Simulation summary

* hexagonal Mo2WN3 (P-6m2): DFT (PBEsol) density of states within about 0.4 eV of the Fermi energy 0.453 states/eV per atom
* orthorhombic SnMnLiO4 (Imma): PBE+U V/N 12.0 A^3/atom
* rhombohedral TaTi4C2N3 (R3m): PET-MAD-S 1.6 (machine-learned potential) Voigt–Reuss–Hill shear modulus 160.0 GPa, VRH Young's modulus 396.7 GPa, single-crystal elastic constant C11 455.7 GPa, single-crystal elastic constant C12 145.6 GPa, single-crystal elastic constant C13 162.5 GPa, single-crystal elastic constant C33 432.1 GPa
* orthorhombic AlGa2As3 (Imm2), -0.8% uniaxial strain along [010]: DFT (PBEsol) longest As bond length in the first coordination shell 2.465 angstrom, mean lateral strain ε_lat 0.194 %
* orthorhombic BiBa4As (Cmcm): WC density of states within about 0.4 eV of the Fermi energy 0.557 states/eV per atom
* tetragonal ordered InP0.5As0.5 (P-4m2): DFT (PBE) (remark: without LO-TO splitting) maximum zone-center phonon frequency (no LO-TO splitting) 279 cm⁻¹
* cubic calcium tin oxide: WC electron effective mass m* 0.22 m_e
* Sn4S7Se (Cm): PBE+D3(BJ) (remark: doubtful) harmonic average of the effective mass of holes over crystal directions 0.593 m_e
* orthorhombic ordered Sn0.5Ge0.5Se0.5Te0.5 (Pmn2_1), +2% uniaxial strain along [001], other dimensions held: HSE06@PBE calculated E_gap 0.74 eV
* trigonal AlBaSiH (P3m1): PET-OMAD-S+D3(BJ) (machine-learned potential) (remark: without LO-TO splitting) maximum zone-center phonon frequency (no LO-TO splitting) 1228 cm⁻¹
* monoclinic WHfO5 (C2/m), Cm order with 71% unlike pairs: DFT (PBEsol) calculated E_gap 1.85 eV
* cubic VC (vanadium monocarbide) (Fm-3m), on the lattice of NbC: r2SCAN meta-GGA (remark: doubtful: the cells may be in different spin or electronic states, so their differences needn't come from the stated change; without LO-TO splitting) maximum zone-center phonon frequency (no LO-TO splitting) 273 cm⁻¹
* orthorhombic ordered YSc0.5In0.5N2 (Cmme): DFT (PBE) harmonic average of the effective mass of holes over crystal directions 0.385 m_e, relative energy E_rel (reference: I-4m2 ordering) -1.893 meV per atom
* cubic STO, -3% biaxial strain in the (001) plane: HSE06 hybrid DFT calculated E_gap 3.20 eV [observed: unstrained SrTiO3 (perovskite, Pm-3m): band gap = 3.3 eV]
* trigonal HgCd2S2Se (P3m1), -0.8% biaxial strain in the (0001) plane: HSE06@PBE calculated E_gap 0.92 eV
* NbRuN2 (P-6), at 1.5 GPa: DFT (PBEsol) dilatation ΔV/V -0.482 %